Computed values

CuZnPu$_2$O$_8$ (Cmmm) by r2SCAN shifted to the HSE06 gap => n$_a$(589 nm) 2.44, refractive index for 589 nm light polarised parallel to the b-axis 2.80, c-axis refractive index at 589 nm 3.70
β-titanium tribromide by r2SCAN+U+rVV10 shifted to the HSE06 gap => refractive index at 589 nm (E ⊥ c) 2.12, c-axis refractive index at 589 nm 2.33
ZrAs2O7 (Pnnm) by r2SCAN shifted to the HSE06 gap => n$_a$(589 nm) 1.64, refractive index for 589 nm light polarised parallel to the b-axis 1.66, c-axis refractive index at 589 nm 1.67
YCu2O4 (C2/c) by r2SCAN shifted to the HSE06 gap => refractive index at 589 nm at 60° to the c axis 3.18, real part of the refractive index at 589 nm with the electric field 17° off the a axis 3.73, refractive index for 589 nm light polarised parallel to the b-axis 4.07
double perovskite La$_2$CoPtO$_6$ by r2SCAN+U shifted to the HSE06 gap => refractive index at 589 nm at 17° to the c axis 2.44, real part of the refractive index at 589 nm with the electric field 52° off the a axis 2.45, refractive index for 589 nm light polarised parallel to the b-axis 2.46
K$_4$Rh$_3$IrS$_8$ (R-3m) by r2SCAN shifted to the HSE06 gap => refractive index at 589 nm (E ⊥ c) 3.51, c-axis refractive index at 589 nm 2.73
CsYCdBr$_6$ (P312) by r2SCAN+rVV10 shifted to the HSE06 gap => refractive index at 589 nm (E ⊥ c) 1.80, c-axis refractive index at 589 nm 1.78
RbTlCeCl$_6$ (P-31c) by r2SCAN+rVV10 shifted to the HSE06 gap => refractive index at 589 nm (E ⊥ c) 1.96, c-axis refractive index at 589 nm 1.90
Rb$_2$SrI$_2$Cl$_2$ (I4/mmm) by r2SCAN shifted to the HSE06 gap + SOC => refractive index at 589 nm (E ⊥ c) 1.72, c-axis refractive index at 589 nm 1.75
LiTl2V3F12 (R-3m) by r2SCAN+U shifted to the HSE06 gap => refractive index at 589 nm (E ⊥ c) 1.60, c-axis refractive index at 589 nm 1.65
Cs$_2$RhAgH$_6$ (P-3m1) by r2SCAN shifted to the HSE06 gap => refractive index at 589 nm (E ⊥ c) 1.91, c-axis refractive index at 589 nm 2.19
GeAs$_2$Se$_4$ (R-3m) by r2SCAN+rVV10 shifted to the HSE06 gap => refractive index at 589 nm (E ⊥ c) 5.26, c-axis refractive index at 589 nm 7.94
yttrium sulfate (Pbcn) by r2SCAN shifted to the HSE06 gap => n$_a$(589 nm) 1.55, refractive index for 589 nm light polarised parallel to the b-axis 1.56, c-axis refractive index at 589 nm 1.56
RbSn$_3$Cl$_7$ (C2/m) by r2SCAN+rVV10 shifted to the HSE06 gap => refractive index at 589 nm at 25° to the c axis 2.19, real part of the refractive index at 589 nm with the electric field 41° off the a axis 2.27, refractive index for 589 nm light polarised parallel to the b-axis 2.38
BaHg$_2$(BO$_3$)$_2$ (P-1) by r2SCAN shifted to the HSE06 gap => refractive index at 589 nm at 51° to the c axis 1.79, real part of the refractive index at 589 nm with the electric field 27° off the a axis 1.92, refractive index for 589 nm light polarised at an angle of 26° to the b-axis 2.14
RaAm(PO$_4$)$_2$ (C2/c) by r2SCAN shifted to the HSE06 gap => real part of the refractive index at 589 nm with the electric field 6° off the a axis 2.03, refractive index for 589 nm light polarised parallel to the b-axis 2.28, refractive index at 589 nm nearly normal to the ab plane 2.59
CsPaOSe$_2$ (P2$_1$/m) by r2SCAN+rVV10 shifted to the HSE06 gap => real part of the refractive index at 589 nm with the electric field 19° off the a axis 2.11, refractive index at 589 nm at 35° to the c axis 2.29, refractive index for 589 nm light polarised parallel to the b-axis 2.50
FeAlO$_3$ (R-3) by r2SCAN+U shifted to the HSE06 gap => refractive index at 589 nm (E ⊥ c) 2.11, c-axis refractive index at 589 nm 2.07
BaSrZnTe3 (Pnma) by r2SCAN+rVV10 shifted to the HSE06 gap => n$_a$(589 nm) 2.87, refractive index for 589 nm light polarised parallel to the b-axis 2.88, c-axis refractive index at 589 nm 2.85
C$_{18}$H$_{18}$N$_4$O$_4$ (P-1) by r2SCAN+rVV10 shifted to the HSE06 gap => refractive index for 589 nm light polarised at an angle of 22° to the b-axis 1.54, real part of the refractive index at 589 nm with the electric field 50° off the a axis 1.95, refractive index at 589 nm at 37° to the c axis 2.27
tricalcium phosphate (R-3m) by r2SCAN shifted to the HSE06 gap => refractive index at 589 nm (E ⊥ c) 1.72, c-axis refractive index at 589 nm 1.74 [expt.: refractive index 1.701 (at 589 nm, in the basal plane, immersion method), refractive index 1.706 (at 589 nm, along c, immersion method)]
MnSc$_2$HfS$_6$ (R3) by r2SCAN shifted to the HSE06 gap => refractive index at 589 nm (E ⊥ c) 2.96, c-axis refractive index at 589 nm 3.04
Na2TlCrCl8 (P2/m) by r2SCAN+U+rVV10 shifted to the HSE06 gap => real part of the refractive index at 589 nm with the electric field 37° off the a axis 1.90, refractive index for 589 nm light polarised parallel to the b-axis 2.02, refractive index at 589 nm at 40° to the c axis 2.04
Rb$_4$GeSiSe$_6$ (Cm) by r2SCAN+rVV10 shifted to the HSE06 gap => refractive index for 589 nm light polarised parallel to the b-axis 2.05, real part of the refractive index at 589 nm with the electric field 10° off the a axis 2.18, refractive index at 589 nm at 24° to the c axis 2.20
Tl3SeBr (C2/m) by r2SCAN+rVV10 shifted to the HSE06 gap => real part of the refractive index at 589 nm with the electric field 27° off the a axis 3.43, refractive index at 589 nm at 13° to the c axis 3.55, refractive index for 589 nm light polarised parallel to the b-axis 3.69
K3La2PrO6 (C2/m) by r2SCAN shifted to the HSE06 gap => n(589 nm, E ⊥ ab) 1.80, refractive index for 589 nm light polarised parallel to the b-axis 1.90, n$_a$(589 nm) 1.90
La2MgZrO6 (R-3) by r2SCAN shifted to the HSE06 gap => refractive index at 589 nm (E ⊥ c) 2.09, c-axis refractive index at 589 nm 2.01
Cu$_2$ZnSiTeS$_3$ (Cm) by r2SCAN shifted to the HSE06 gap => refractive index for 589 nm light polarised parallel to the b-axis 2.84, refractive index at 589 nm at 24° to the c axis 2.94, real part of the refractive index at 589 nm with the electric field 59° off the a axis 3.03
C14H14CuN4O8 (P-1) by r2SCAN+rVV10 shifted to the HSE06 gap => refractive index n for 589 nm light polarised nearly perpendicular to (010) 1.60, real part of the refractive index at 589 nm with the electric field 13° off the a axis 1.72, refractive index at 589 nm at 19° to the c axis 1.83
Li$_4$Sm$_3$HoSe$_8$ (R-3m) by r2SCAN shifted to the HSE06 gap => refractive index at 589 nm (E ⊥ c) 2.74, c-axis refractive index at 589 nm 2.59
NaTlZrCl$_6$ (P-31c) by r2SCAN+rVV10 shifted to the HSE06 gap => refractive index at 589 nm (E ⊥ c) 1.89, c-axis refractive index at 589 nm 1.90
Cs$_2$Pt(IO$_3$)$_6$ (R-3) by r2SCAN shifted to the HSE06 gap => refractive index at 589 nm (E ⊥ c) 2.07, c-axis refractive index at 589 nm 2.13